## Sc4RhPd2Ga (R-3m)
vdW-DF results
electronic density of states near the Fermi level (within about 0.4 eV): 0.650 states/eV per atom

## TiTe2 (P63mc), sheet, 4 layers
DFT (LDA) results
remark: doubtful: the result may have an error that comes from the set-up or the analysis
work function Φ: 5.19 eV
experiment: TiTe2 (1T-CdI2 type, P-3m1): work function = 5.5 eV ((001) face, very-low-energy electron diffraction)

## PbBi3Fe3TiO12 (P1)
PBEsol+DMFT results
remark: not the ground state
highest long-lived on-site d-electron moment in the paramagnetic (PM) phase: 4.692 μ_B
max. instantaneous d moment: 4.720 μ_B

## MgCdSTe (I212121)
DFT-PBEsol results
computed largest Eg near the Fermi energy: 1.163 eV
computed energy gap between occupied and unoccupied states: 1.163 eV